Calculated properties

- Cr₂Li₉F₁₅ [#147]: r2SCAN+U energy of formation -3.14 eV per atom
- NaAuS [Cmcm]: r2SCAN+rVV10 energy of formation -0.71 eV per atom
- BeScB [#187]: r2SCAN+rVV10 energy of formation -0.37 eV per atom
- hexagonal Sb2Te [P-3m1]: r2SCAN+rVV10 energy of formation -0.07 eV per atom
- ZrN₂ [#140]: r2SCAN+rVV10 energy of formation -1.05 eV per atom
- Cu2GeS3 [Cmc21]: HSE06 hybrid DFT energy of formation -0.43 eV per atom [experiment: Cu2GeS3 (Cc): formation enthalpy = -213.7 kJ/mol (298 K, EMF with Cu4RbCl3I2 solid electrolyte)]
- Ca4Ru7Sb6 [Im-3m]: r2SCAN meta-GGA energy of formation -0.43 eV per atom
- Rh₂As [#225]: r2SCAN meta-GGA energy of formation -0.53 eV per atom
- Ca₃H₉B₂As [#5], no spin: r2SCAN meta-GGA energy of formation -0.58 eV per atom
- K2Na2Se3S3 [P21]: r2SCAN+rVV10 energy of formation -0.88 eV per atom
- Ga₄NiYb [#63]: r2SCAN meta-GGA energy of formation -0.53 eV per atom
- PdRa₂H₄ [#36]: r2SCAN meta-GGA energy of formation -0.45 eV per atom
- Cu₂RbSi [#187]: DFT (PBE) energy of formation -0.01 eV per atom
- LiScC₂N₄ [#12]: r2SCAN meta-GGA energy of formation -0.85 eV per atom
- SnCN2 [R-3m]: r2SCAN meta-GGA energy of formation 0.25 eV per atom
- Sn₂ZnHg₂Dy₃ [#63]: r2SCAN meta-GGA energy of formation -0.61 eV per atom